{"formula": "CdIn2S4 (cadmium indium sulfide)", "sg": "Fd-3m", "xc": "LAK", "a-axis lattice constant [angstrom]": 11.040, "expt.": "a = 10.797 Å"}
{"formula": "2H-tungsten diselenide", "xc": "r2SCAN+D3", "a-axis lattice constant [angstrom]": 3.297, "lattice parameter c [angstrom]": 13.076, "expt.": "a = 3.28, c = 12.98 Å (hexagonal)"}